Crystal; Space group; Case; Method; Remark; Result; experiment
Sr2AuSb; Fm-3m; carriers: electrons, level: amset, length: 16, thickness: 5, oxide: 1, gates: 2, supply: 0.7, off: -8; DEVSIM, from AMSET on r2SCAN's bands; with a gap too narrow to bar tunnelling; NMOS drive current 932 μA/μm; -
Fe5SiB2; I4/mcm, tetragonal; -; DFT (r2SCAN); -; net magnetic moment μ 1.41 μ_B/atom; net moment 1.13 μB/atom (at 5 K, from the magnetisation in 5 T, on a polycrystal)